r²SCAN predicts that RhGe [Pnma, No. 62] has a N(E) within ~0.2 eV of E$_F$ of 0.447 states/eV per atom. HSE06 predicts that 2H-AlCuO$_2$ [P6$_3$/mmc, No. 194] (biaxially strained by +2% in the (0001) plane, cell otherwise fixed) has a computed band gap of 3.41 eV. SevenNet-0 (machine-learned potential) predicts that rock-salt BaS [Fm$\bar{3}$m, No. 225] has a G$_{VRH}$ of 21.34 GPa, a modulus of elasticity (Hill average) of 53.61 GPa, a c$_{11}$ of 75.90 GPa, a c$_{12}$ of 16.99 GPa, a c$_{44}$ of 17.16 GPa and a Poisson's ratio (Voigt–Reuss–Hill average) of 0.256. SevenNet-0 (machine-learned potential) gives ordered In$_{0.5}$Ga$_{0.5}$Bi [P4/mmm, No. 123] a volume of 28.4 Å^3/atom. As measured, WC (P-6m2) has a density of 15.6 g/cm³ (298 K) and a = 2.906, c = 2.837 Å (hexagonal WC, ceramic, X-ray diffraction). PBE gives hexagonal WC a theoretical density of 15.47 g/cm3, an average distance from each atom to its closest neighbor of 2.207 Å, a lattice constant a of 2.920 Å, a lattice constant c of 2.847 Å and an average distance from the W site to its 6 nearest neighbors of 2.207 Å. PBE predicts that BiAlAsSb [R3m] has a N(E) within ~0.2 eV of E$_F$ of 0.516 states/eV per atom and a Fermi-surface average of v$_F$ of 8.065 10⁵ m/s. In the lab, unstrained IrO2 (P42/mnm) shows a volume of 10.68 Å³/atom (diffraction). PBEsol predicts that pyrite-type IrO$_2$ (under biaxial strain of -1% in the (111) plane) has a volume of 9.5 Å^3/atom. LDA gives ordered Sn$_{0.5}$Ge$_{0.25}$Si$_{0.25}$ [P$\bar{4}$m2, No. 115] (at a pressure of 6 GPa) a volume of 24.5 Å^3/atom.